DFT results

hexagonal TiSiO<sub>4</sub> (P6<sub>3</sub>), under 12 GPa pressure by DFT-PBE => lattice constant a 4.774 Å, lattice constant c 9.085 Å, density 2.592 g/cm³, mean distance to the nearest neighbour 1.636 Å, mean distance from the Ti site to its 4 nearest neighbours 1.787 Å
hexagonal ZnTe (P6<sub>3</sub>mc), uniaxial strain ε = +0.75% along [11-20] by DFT-PBEsol => lattice constant a 4.278 Å, lattice constant c 27.95 Å, density 5.759 g/cm³, mean distance to the nearest neighbour 2.621 Å, shortest distance from Te to its first shell of neighbours 2.619 Å, longest distance from Te to its first shell of neighbours 2.631 Å; vs lab value: unstrained ZnTe (F-43m): density 5.51 g/cm³ (300 K)
tetragonal Ba<sub>2</sub>FeNbO<sub>6</sub> (P4/mmm), (001) in-plane biaxial strain of +1.6% by DFT-PBEsol => lattice constant a 4.058 Å, lattice constant c 8.136 Å, density 6.436 g/cm³, mean distance to the nearest neighbour 2.151 Å, shortest distance from O to its first shell of neighbours 1.949 Å, longest distance from O to its first shell of neighbours 2.119 Å
2H-WSe2 (P63/mmc), +1% biaxial strain in the (0001) plane by PBE+D3(BJ) => lattice constant a 3.313 Å, lattice constant c 12.74 Å, density 9.370 g/cm³, mean distance to the nearest neighbour 2.542 Å, shortest distance from Se to its first shell of neighbours 2.542 Å, longest distance from Se to its first shell of neighbours 2.542 Å; vs lab value: unstrained WSe2 (P63/mmc): a = 3.3 Å; unstrained WSe2 (hexagonal, P63/mmc): density 9.2 g/cm³ (298 K)
orthorhombic La<sub>2</sub>TiO<sub>5</sub> by DFT-r2SCAN => lattice constant a 11.03 Å, lattice constant b 3.925 Å, lattice constant c 11.44 Å, density 5.442 g/cm³, mean distance to the nearest neighbour 2.074 Å, shortest distance from Ti to its first shell of neighbours 1.785 Å; vs lab value: a = 11.007, b = 3.944, c = 11.4 Å (293 K, diffraction, on the paper's own axes), density 5500 kg/m³, or 5.5 g/cm³
tetragonal Ba<sub>2</sub>ZrTiO<sub>6</sub> (P4/mmm), under 16 GPa pressure by DFT (LDA) => lattice constant a 3.964 Å, lattice constant c 7.864 Å, density 6.850 g/cm³, mean distance to the nearest neighbour 2.103 Å, shortest distance from Zr to its first shell of neighbours 1.982 Å, longest distance from Zr to its first shell of neighbours 2.054 Å
monoclinic Ca<sub>3</sub>Mn<sub>2</sub>Zn<sub>2</sub>As<sub>4</sub> (C2/m) by DFT-PBE => lattice constant a 7.321 Å, lattice constant b 4.237 Å, lattice constant c 15.48 Å, β of the conventional cell 90.20 °
hexagonal CsFeAs<sub>3</sub>O<sub>9</sub> (P-6c2) by PBE+U => lattice constant a 7.297 Å, lattice constant c 10.40 Å
orthorhombic Ta<sub>2</sub>Se<sub>5</sub> (Cmmm), under 1 GPa pressure by DFT-PBE => lattice constant a 5.144 Å, lattice constant b 15.42 Å, lattice constant c 4.990 Å, density 6.347 g/cm³, mean distance to the nearest neighbour 2.507 Å, shortest distance from Ta to its first shell of neighbours 2.470 Å
orthorhombic EuCo<sub>6</sub>Ge<sub>6</sub> (Cmcm) by PBE+U => lattice constant a 7.902 Å, lattice constant b 17.76 Å, lattice constant c 5.129 Å
B27 FeB by DFT-PBE => lattice constant a 5.405 Å, lattice constant b 2.948 Å, lattice constant c 3.995 Å, density 6.956 g/cm³, mean distance to the nearest neighbour 1.965 Å, shortest distance from Fe to its first shell of neighbours 2.136 Å; vs lab value: a = 5.502, b = 2.948, c = 4.06 Å (300 K, diffraction, on the paper's own axes), density 6.75 g/cm³
NbWS2Se2 (P-6m2) by PBE+D3(BJ) => lattice constant a 3.274 Å, lattice constant c 12.40 Å, density 7.192 g/cm³, mean distance to the nearest neighbour 2.501 Å, shortest distance from Nb to its first shell of neighbours 2.568 Å, longest distance from Nb to its first shell of neighbours 2.568 Å
GeSb2S4 (R3m), +3% uniaxial strain along [11-20] by rev-vdW-DF2 => lattice constant a 3.866 Å, lattice constant c 37.31 Å, density 4.500 g/cm³, mean distance to the nearest neighbour 2.647 Å, shortest distance from S to its first shell of neighbours 2.500 Å, longest distance from S to its first shell of neighbours 2.926 Å
orthorhombic BaSrZr<sub>2</sub>O<sub>6</sub> (Amm2) by DFT-PBEsol => lattice constant a 8.307 Å, lattice constant b 5.877 Å, lattice constant c 5.895 Å, density 5.809 g/cm³, mean distance to the nearest neighbour 2.205 Å, shortest distance from Zr to its first shell of neighbours 2.055 Å
Bi-IV (Cmce) by DFT-PBE => lattice constant a 11.56 Å, lattice constant b 6.803 Å, lattice constant c 6.633 Å, density 10.64 g/cm³, mean distance to the nearest neighbour 3.323 Å, shortest distance from Bi to its first shell of neighbours 3.297 Å; vs lab value: Bi (Cmce): a = 4.53, c = 4.87 Å (film, 1 layer, 295 K, STM, on the paper's own axes); Bi (trigonal, R-3m): density 9.75 g/cm³ (298 K)
Nb2TiPdSi4 (Pm) by DFT-PBEsol => lattice constant a 5.165 Å, lattice constant b 3.606 Å, lattice constant c 6.452 Å, density 6.329 g/cm³, mean distance to the nearest neighbour 2.525 Å, β of the conventional cell 98.93 °
tetragonal La<sub>2</sub>RuAlO<sub>6</sub> (P4/mmm), under 6 GPa pressure by DFT-PBEsol => lattice constant a 3.822 Å, lattice constant c 7.629 Å, density 7.477 g/cm³, mean distance to the nearest neighbour 2.040 Å, shortest distance from Al to its first shell of neighbours 1.826 Å, longest distance from Al to its first shell of neighbours 1.911 Å
4H-Ge by DFT-PBE => lattice constant a 4.075 Å, lattice constant c 13.34 Å, density 5.031 g/cm³, mean distance to the nearest neighbour 2.493 Å, shortest distance from Ge to another atom 2.490 Å; vs lab value: a = 3.99, c = 13.107 Å (4-layer polytype, powder X-ray diffraction refinement); Ge (diamond, Fd-3m): density 5.35 g/cm³ (293 K)
monoclinic Co<sub>2</sub>Ni<sub>2</sub>ZnSn<sub>11</sub> (P2/m) by DFT-PBE => lattice constant a 6.605 Å, lattice constant b 7.809 Å, lattice constant c 6.918 Å, β of the conventional cell 91.80 °
tetragonal SrBaTi<sub>2</sub>O<sub>6</sub> (P4/mmm), (001) in-plane biaxial strain of -1% by DFT-PBEsol => lattice constant a 3.892 Å, lattice constant c 7.911 Å, density 5.774 g/cm³, mean distance to the nearest neighbour 2.111 Å, shortest distance from Ba to its first shell of neighbours 2.752 Å, longest distance from Ba to its first shell of neighbours 2.818 Å
lead-tin yellow type I (Pb<sub>2</sub>SnO<sub>4</sub>) (P4<sub>2</sub>/mbc) by DFT-PBE => lattice constant a 8.924 Å, lattice constant c 6.481 Å, density 7.685 g/cm³, mean distance to the nearest neighbour 2.142 Å, shortest distance from Sn to its first shell of neighbours 2.082 Å, longest distance from Sn to its first shell of neighbours 2.137 Å; vs lab value: a = 8.728, c = 6.297 Å (tetragonal description, ambient phase, single crystal, single-crystal X-ray diffraction)
monoclinic Cd<sub>5</sub>HgS<sub>3</sub>Se<sub>3</sub> (Cm) by DFT-PBEsol => lattice constant a 15.59 Å, lattice constant b 4.226 Å, lattice constant c 10.05 Å, density 5.699 g/cm³, mean distance to the nearest neighbour 2.558 Å, β of the conventional cell 105.4 °
InAl2BN4 (P3m1) by DFT-r2SCAN => lattice constant a 3.101 Å, lattice constant c 10.14 Å, density 4.635 g/cm³, mean distance to the nearest neighbour 1.796 Å
GeSiO4 (C2221), +2% uniaxial strain along [001] by DFT-PBE => lattice constant a 7.170 Å, lattice constant b 7.180 Å, lattice constant c 7.255 Å, density 2.929 g/cm³, mean distance to the nearest neighbour 1.656 Å, shortest distance from Si to its first shell of neighbours 1.635 Å